How well do first-principles methods describe YbGa4 (C2/m)?

### Volume
| source | value | notes |
|---|---|---|
| r²SCAN | 19.34 Å³/atom | calculated |
| lab | 19.96 Å³/atom | 293 K, diffraction |